DFT results

crystal	space group	system	theory	remark	result	experiment
CoMo	Pm-3m	-	r2SCAN+rVV10	not the ground state; doubtful	average Fermi velocity 5.083 10⁵ m/s; G_VRH 52.96 GPa; VRH Young's modulus 148.1 GPa; C11 252.2 GPa; C12 238.0 GPa; C44 144.1 GPa	-
TlAl	Cmmm	-	PBE	doubtful: it includes the strain energy of another functional's geometry	ΔE_f 0.31 eV per atom	-
ω-Ti	-	-	PBE	-	volume per atom 17.1 Å³ per atom	Ti (P63/mmc): volume 17.66 Å³/atom (diffraction)
KCdBi	P4/nmm	-	SevenNet-0 (machine-learned potential)	-	K_0 13 GPa	-
ZrNBr	-	sheet	PET-MAD-S 1.6+D3(BJ) (machine-learned potential)	-	average two-dimensional elastic modulus E_2D 132.2 N/m	-
cubic Ag2O	-	-	r2SCAN+rVV10	-	computed smallest valence-to-conduction band gap at the same k-point 0.217 eV	band gap 1.4 eV
MgCdZn2O4	Pm	under +3% shear between [100] and [010]	r2SCAN+D3(BJ)	-	direction-averaged hole mass m_h (harmonic mean) 0.720 m₀	-
Sc2GeHfO6	R-3	under 3 GPa pressure	r2SCAN	-	volume per atom 13.0 Å³ per atom	-
MnFeNi6	P4/mmm	-	PBE	-	density of states within about 0.2 eV of the Fermi energy 0.723 states/eV per atom; spin polarization near the Fermi level -41.90 %; largest local spin magnetic moment μ_spin 3.363 Bohr magnetons	-
ScN	P6_3/mmc	-	GW (G₀W₀@PBE)	-	computed smallest valence-to-conduction band gap at the same k-point 2.103 eV	ScN (rock-salt, Fm-3m): smallest direct gap 2.1 eV
Sc5AlN6	C2/m	-	r2SCAN	doubtful: it includes the strain energy of another functional's geometry	ΔE_f -2.02 eV per atom	-
Sr2BiTaO6	P4/mmm	-	PBE	-	volume per atom 15.8 Å³ per atom	-
MgSn3O4	P4mm	with the lattice vectors of CdSn3O4	r2SCAN+D3(BJ)	-	direction-averaged hole mass m_h (harmonic mean) 1.166 m₀	-
In5P3As2	R3m	under 6 GPa pressure	PBE	-	computed smallest valence-to-conduction band gap at the same k-point 0.584 eV	In5P3As2 (alloy, F-43m): band gap 0.93 eV (film, 4 K, photoluminescence)
BaSrHf2O6	Fm-3m	-	WC	doubtful: it includes the strain energy of another functional's geometry	ΔE_f -3.55 eV per atom	-
CdIn2Se4	I-42m	under 3 GPa pressure	RPBE	-	volume per atom 28.6 Å³ per atom	-